Crystal  Space group  Case  Method  Remark  Result  lab value
rhombohedral In₃O₆Sc  R32  -  PBE  doubtful  harmonic mean of the directional hole effective masses 1.907 m0  -
SiGe3  P3m1  -0.75% biaxial strain in the (0001) plane  PBE  -  strain energy 1.404 meV atom⁻¹; ⟨σ∥⟩ (tension positive) -1.328 GPa  -
rhombohedral Hg₂SSe  R-3m  -  PBE  -  unit cell dimension a 4.019 Å; lattice parameter c 19.79 Å; ρ 9.219 g/cc; average distance from each atom to its closest neighbor 2.829 Å  -
rhombohedral O₈SiSn₃  R-3  +2.4% (0001) biaxial strain, out-of-plane dimension fixed  vdW-DF2  -  electron effective mass m* 0.13 m0  -
FeCo2Pt2  I4/mmm  -  PBE  -  E_f -0.05 eV per atom  -
monoclinic Al₂Co₃Ta  Cm  -  PBEsol  -  ρ 9.129 g/cc; average distance from each atom to its closest neighbor 2.437 Å; unit cell dimension a 10.72 Å; b-axis lattice constant 3.673 Å; lattice parameter c 7.613 Å; interaxial angle β in the conventional cell 91.22 degrees  -
HfZrNb2Si4  Pmm2  -  PBEsol  -  mean atomic volume 16.5 A^3/atom  -
tetragonal AsIn₂P  P-4m2  under biaxial strain of -2.4% in the (001) plane  PBEsol  -  strain energy 8.218 meV atom⁻¹; ⟨σ∥⟩ (tension positive) -2.105 GPa  -
rhombohedral lithium aluminum selenide  R3m  -  LAK  -  E_f -1.09 eV per atom  -
orthorhombic O₅RuW  Amm2  under biaxial strain of +1.5% in the (100) plane  WC  -  total DOS at the Fermi energy 0.228 states/eV per atom  -
rhombohedral CoRu₄  R-3m  -  PET-OMat-S (machine-learned potential)  -  E_f 0.16 eV per atom  -
NbSiC2  P63mc  at 4 GPa  r2SCAN  -  mean atomic volume 12.1 A^3/atom  -
trigonal magnesium germanium nitride  P3m1  strained +4.5% in shear between [1-100] and [0001]  PET-MAD-S 1.6+D3(BJ) (machine-learned potential)  -  strain energy 4.993 meV atom⁻¹; shear component of the stress tensor 2.943 GPa  -
cubic CoMnSn₂  Fm-3m  under biaxial strain of -0.8% in the (111) plane  PBEsol  not the ground state; doubtful  strain energy -3.268 meV atom⁻¹  -
orthorhombic Cu₃Mn  Pmmm  under biaxial strain of +1.5% in the (001) plane  PBEsol  -  unit cell dimension a 2.543 Å; b-axis lattice constant 3.731 Å; lattice parameter c 5.063 Å; ρ 8.491 g/cc; average distance from each atom to its closest neighbor 2.513 Å; shortest Mn–neighbor distance in the first coordination shell 2.531 Å  -
MgS  P63mc  -  r²SCAN+D3(BJ)-ATM  -  harmonic mean of the directional hole effective masses 0.816 m0  -
trigonal MoS₃TeW  P3m1  -  PBE+D3(BJ)  -  mean atomic volume 18.8 A^3/atom  -
SrAl2HfO6  P-3m1  -  MACE-MPA-0 (machine-learned potential)  -  G_VRH 59.02 GPa; Hill-averaged Young's modulus 156.5 GPa; C11 182.4 GPa; C12 109.1 GPa; C13 128.4 GPa; C33 302.1 GPa  -
tetragonal HfMoN  I-4m2  -  PET-OMAD-S (machine-learned potential)  -  E_f -0.91 eV per atom  -
cubic sodium selenoantimonate  -  under biaxial strain of +2% in the (001) plane  MACE-MPA-0 (machine-learned potential)  -  mean atomic volume 28.0 A^3/atom  unstrained Na3SbSe4 (I-43m): volume = 26.38 Å³/atom (diffraction)
cubic beryllium chloride  Fm-3m  -  LDA  -  E_f -0.61 eV per atom  BeCl2 (phase not stated): formation enthalpy = -496 kJ/mol (298 K)
GaAl2As3  P3m1  -2.4% biaxial strain in the (0001) plane  GFN1-xTB (tight binding)  without LO-TO splitting  highest Γ-point phonon frequency 359 cm⁻¹  -
orthorhombic HfO₄Te  Cmmm  -  r2SCAN  -  harmonic mean of the directional hole effective masses 2.813 m0  -
rhombohedral CoLiOSe  R3m  under 3 GPa pressure  PBEsol  -  relative volume variation -5.235 %  -